First-principles data

crystal  symmetry  theory  remark  volume [Å³ per atom]  observed
LaYbSe2S  Cmc21  SOGGA  -  24.6  -
Ba2CN2Br2  C2/m  r²SCAN50  -  26.4  -
rock-salt SrS  Fm-3m  PET-OMat-S (machine-learned potential)  -  27.9  volume 27.27 Å³/atom (diffraction)
Mg2Cd2Se3Te  R3m  hybrid DFT (HSE06)  -  29.2  -
cubic Pd12 W1  Im-3  PET-MAD-S 1.6 (machine-learned potential)  -  15.6  -
potarite (PdHg)  P4/mmm  DFT (r2SCAN)  -  17.7  volume 16.91 Å³/atom (diffraction)
Pd2ZnIn2  P4/mbm  DFT (PBEsol)  -  17.7  -
rhombohedral Ge4 Pd3  R-3m  DFT (r2SCAN)  -  17.4  -
orthorhombic Ba1 Mg2 S2 Te1  Immm  PET-OMat-S (machine-learned potential)  -  26.9  -
tetragonal Cu4 Pd5 W1  P4/mmm  EAM (force field)  doubtful: it relaxed to a cell whose proportions differ from the given one's by over 8%  14.1  -
monoclinic Ge1 Rh4 Sc2 Zn1  C2/m  DFT (r2SCAN)  -  14.7  -
InGa4As2Sb3  R3m  PET-MAD-S 1.6 (machine-learned potential)  -  27.6  -
monoclinic Ag1 S1 Te1 Y1  C2/m  DFT (r2SCAN)  -  25.8  -
orthorhombic ordered Al0.75Ga0.25Sb0.5As0.5  Amm2  DFT (PBEsol)  -  27.2  -
monoclinic Hg1 Mg2 S1 Se1 Te1  Pm  MACE-MPA-0 (machine-learned potential)  -  29.5  -
cubic C1 Lu4 O3  Pm-3m  DFT (r2SCAN)  -  13.2  -
triclinic Cs2 O2 Pb1  P-1  MACE-MPA-0 (machine-learned potential)  -  30.3  -
orthorhombic ordered Ba0.5Sr1.5ZrS2Te2  Amm2  DFT (r2SCAN)  -  30.5  -
tetragonal In5 Ir1  I4/mcm  DFT (PBEsol)  -  22.2  -
monoclinic Ga6 S1 Se3 Te2  Cm  r²SCAN+D3(BJ)  -  26.0  -
rhombohedral Ag1 Au2 Zn4  R-3m  GAM  -  18.4  -
tetragonal Ga1 Mg4 Sn5  P4/mmm  DFT (r2SCAN)  -  23.4  -
tetragonal Ga1 N1 Sr1  P4/nmm  DFT (PBEsol)  -  18.2  -
tetragonal Bi2 La3 Li3 Sb2  I-4  DFT (PBEsol)  -  24.9  -
tetragonal Ag1 Pd1 Zr4  P4/mmm  DFT (PBEsol)  -  20.0  -
MgCd3Ga5  Fmm2  vdW-DF3-opt2  -  19.8  -
monoclinic Co1 Mn1 Mo2 V2  C2/m  PET-OMat-S (machine-learned potential)  -  13.2  -
wurtzite BeSe  -  MACE-MPA-0 (machine-learned potential)  -  17.9  -
monoclinic Co1 Fe1 Ni4  Pm  DFT (PBEsol)  -  10.5  -
tetragonal Cd2 O8 Sn1 Zn4  I4/mmm  SevenNet-l3i5 (machine-learned potential)  -  12.4  -
rhombohedral ordered Cd0.4Zn0.6S0.4Te0.6  R3m  PET-OMat-S (machine-learned potential)  -  28.2  -
tetragonal Al1 Co2 Ta2  P4/mbm  DFT (PBEsol)  -  14.1  -